Benchmark for Ba(NH3)2(BH4)2 (Pnc2)

### Volume
| source | value | notes |
|---|---|---|
| r2SCAN+rVV10 | 9.54 Å³/atom | calculated |
| measured | 10.42 Å³/atom | 248 K, diffraction |